Simulation summary

Formula	Space group	expt.	Method	Result
RbNiPO4	Pna21	-	r2SCAN+U	enthalpy of formation -2.2 eV per atom
orthorhombic FOTi	Pmn2_1	-	DFT-r2SCAN	volume per atom 12 Å^3/atom
Cu2AlBS4	P-42m	-	DFT-HSE06	calculated Eg 2.2 eV
trigonal F12V5	P3	-	r2SCAN+U	total magnetic moment per atom 0.4 μB/atom
monoclinic Br4I2MnTc	C2	-	r2SCAN+U	enthalpy of formation -0.7 eV per atom
rhombohedral CoF4	R-3	-	r2SCAN+U	volume per atom 13 Å^3/atom
hexagonal Bi2CoY6	P-62m	-	DFT-r2SCAN	magnitude of the volume change per added F atom 6.6 Å³
A15 SnZr3	-	-	DFT-r2SCAN	total magnetic moment per atom 0.2 μB/atom
BiB2AsO6	C2	-	DFT-HSE06	calculated smallest direct band-gap energy Eg,dir 4.57 eV; bandgap calculated with spin–orbit coupling (SOC) 3.79 eV; D_calc 4.95 g/cc; formation energy ΔEcp relative to the most competing phases 56 meV/atom
LaSbSe	Pnma	-	r2SCAN+rVV10	volume per atom 28 Å^3/atom
ThCo	Cmcm	volume 21.16 Å³/atom (diffraction)	DFT-PBE	volume per atom 21 Å^3/atom
RbVSe2	Fddd	-	r2SCAN+rVV10	volume per atom 30 Å^3/atom
tetragonal Gd2PbPd2	P4/mbm	volume 22.54 Å³/atom (diffraction)	DFT-PBE	volume per atom 23 Å^3/atom
triclinic LuO4Sb	P-1	-	DFT-r2SCAN	G-modulus 75 GPa; E-modulus 195 GPa
Ta4Co4Si7	I4/mmm	-	DFT-r2SCAN	enthalpy of formation -0.6 eV per atom
hexagonal CuGeSc	P-6m2	-	DFT-r2SCAN	enthalpy of formation -0.6 eV per atom